First-principles data

In3Ga5P2As6 in R3m, under 2 GPa
functional: HSE
computed band gap Eg: 0.81 eV

W4Te5Se3 in Cm
functional: optB88-vdW
computed band gap Eg: 0.89 eV

ZrWCoSi2 in I-4m2, +3% biaxial strain in the (110) plane
functional: HSE
computed band gap Eg: 0.00 eV

δ-WN in P-6m2, biaxial ε∥ = +2%, (10-10) plane
functional: r²SCAN+SOC
computed band gap Eg: 0.00 eV

CdAl2SeTe3 in P1
functional: evGW0@r²SCAN
computed band gap Eg: 2.95 eV

yttrium gallium copper oxide (Y2GaCu3O6) in C2/m
functional: DD-r²SCANH
computed band gap Eg: 3.77 eV

beta-Be3N2, biaxial ε∥ = -1.2%, (0001) plane
functional: HSE
computed band gap Eg: 4.60 eV
measured: Be3N2 (Ia-3): band gap 3.8 eV (film, ellipsometry)

MgCd3SeTe2S in Pm
functional: HISS
computed band gap Eg: 1.58 eV

AgGaCl3Br in P1, uniaxial [100] strain of +2%, laterally clamped
functional: HSE
computed band gap Eg: 4.67 eV

intermetallic Rh2Pd3 in I4/mmm, fixed Rh2Ni3 cell
functional: WC
computed band gap Eg: 0.00 eV

L10 AgPd in P4/mmm, superlattice with 1/1 periodicity
functional: HSE
computed band gap Eg: 0.00 eV

CuAg3Ge2S4Te2 in P1
functional: PBE0-1/3+SOC
computed band gap Eg: 2.27 eV

InGa5ScSb7 in R3m
functional: revPBE0+SOC
computed band gap Eg: 0.98 eV

Pd5CdAs in P4/mmm
functional: HSE
computed band gap Eg: 0.00 eV

magnesium zinc oxide (MgZnO2) in P-3m1, under 5 GPa
functional: PBE0
computed band gap Eg: 4.61 eV
measured: Mg0.5Zn0.5O (alloy): band gap 4.5 eV (film, metastable solid solution)

AlGaTeSe2 in Cm
functional: DD-r²SCANH
computed band gap Eg: 1.02 eV